Simulation summary

At the r2SCAN+D4 level, Sn2ZnNa2S6 (Fdd2) shows a lattice constant a of 13.004 Å, a lattice constant b of 23.618 Å and a lattice constant c of 7.281 Å. When Sn2ZnNa2S6 (Fdd2) is measured, a = 12.951, b = 23.58, c = 7.285 Å (293 K, diffraction, on the paper's own axes).
According to PBE0, GaDy4SbS9 (Aea2) has a volume of 21.9 Å³/atom. As measured, it has a volume of 21.73 Å³/atom (293 K, diffraction).